DFT results

orthorhombic NaAuSn (Pnma) by PBE -> volume 24 Å³/atom [observed: volume = 22.83 Å³/atom (diffraction)]
tetragonal NpPd2Si2 (I4/mmm) by PBE -> volume 17 Å³/atom